Computed values

With r2SCAN+rVV10, we obtain for monoclinic Li$_3$Br$_3$(ClO$_2$)$_2$ (space group P2, no. 3) an atomic volume of 21.5 Å³/atom. Calculations on rhombohedral CaPbS$_2$ (space group R$\bar{3}$m, no. 166) with r2SCAN meta-GGA yield an atomic volume of 25.1 Å³/atom. With r2SCAN+rVV10, we obtain for rhombohedral Sr$_3$Cu$_4$ (space group R$\bar{3}$m, no. 166) an atomic volume of 26.7 Å³/atom. With r2SCAN+rVV10, we obtain for monoclinic VO(AsO$_4$) (vanadyl arsenate) (space group C2/m, no. 12) an atomic volume of 13.3 Å³/atom. In the lab, VO(AsO4) (P21/c) shows a volume of 11.92 Å³/atom (298 K, diffraction). Calculations on rhombohedral Tl$_4$CaO$_3$ (space group R$\bar{3}$m, no. 166) with HSE06 hybrid DFT yield an atomic volume of 21.7 Å³/atom. Calculations on Na2HgO2 (space group I4/mmm) with r2SCAN meta-GGA yield an atomic volume of 15.4 Å³/atom. As measured, Na2HgO2 (I4/mmm) has a volume of 15.58 Å³/atom (diffraction). With r2SCAN meta-GGA, we obtain for NaNbO3 (space group R3m) an atomic volume of 12.5 Å³/atom. In the lab, NaNbO3 (Pbcm) shows a volume of 11.88 Å³/atom (diffraction). Calculations on monoclinic Cu$_4$Mg$_3$Ta$_2$O$_{10}$ (space group C2/m, no. 12) with r2SCAN meta-GGA yield an atomic volume of 12.3 Å³/atom. With r2SCAN meta-GGA, we obtain for tetragonal Ni$_2$PtSi (space group I4/mcm, no. 140) an atomic volume of 11.9 Å³/atom. With r2SCAN meta-GGA, we obtain for hexagonal Sr$_3$MnN$_3$ (space group P6$_3$/m, no. 176) an atomic volume of 19.0 Å³/atom. With r2SCAN+rVV10, we obtain for orthorhombic Cu$_2$MgGeTe$_4$ (space group Pmn2$_1$, no. 31) an atomic volume of 28.0 Å³/atom. With r2SCAN meta-GGA, we obtain for CsCl-type CoBe an atomic volume of 8.5 Å³/atom. Measurements on CoBe (Pm-3m) find a volume of 8.85 Å³/atom (diffraction).